DFT results

[r²SCAN] double perovskite La2CuIrO6 (P2_1/c): max. atomic moment = 0.58 Bohr magnetons, magnetization = 0.19 T, unsigned degree of spin polarisation at E_F = 100 % [observed: La2CuIrO6 (triclinic double perovskite, P-1): ordered moment = 0.69 μB (for Cu, 1.6 K, neutron powder diffraction)]
[GGA-PBE] cubic Tl2MnCl6 (Fm-3m): max. atomic moment = 2.72 Bohr magnetons, magnetization = 0.00 T, magnetic energy difference ΔE = E_other − E_FM (lowest-energy other order) = -5 meV per magnetic atom
[r²SCAN] rhombohedral NiFeO3 (R3): max. atomic moment = 3.70 Bohr magnetons, magnetization = 0.50 T, magnetic energy difference ΔE = E_other − E_FM (lowest-energy other order) = -183 meV per magnetic atom
[r2SCAN+U] triclinic Cr2VO6 (P-1) (remark: the magnetic order is undecided): max. atomic moment = 2.34 Bohr magnetons, magnetization = 0.56 T, magnetic energy difference ΔE = E_other − E_FM (lowest-energy other order) = 0.0 meV per magnetic atom
[r2SCAN+U] hexagonal KNiCl3 (P6_3/mmc): max. atomic moment = 1.67 Bohr magnetons, magnetization = 0.00 T, magnetic energy difference ΔE = E_other − E_FM (lowest-energy other order) = -7 meV per magnetic atom
[r²SCAN] triclinic Sr4ZnBeIr2O12 (P-1): max. atomic moment = 1.07 Bohr magnetons, magnetization = 0.00 T
[GGA-PBE] cubic Rb2NaMoF6 (Fm-3m): max. atomic moment = 1.69 Bohr magnetons, magnetization = 0.00 T, magnetic energy difference ΔE = E_other − E_FM (lowest-energy other order) = -1 meV per magnetic atom
[GGA-PBE] monoclinic CuAuF5 (C2/c): max. atomic moment = 0.61 Bohr magnetons, magnetization = 0.00 T, magnetic energy difference ΔE = E_other − E_FM (lowest-energy other order) = -62 meV per magnetic atom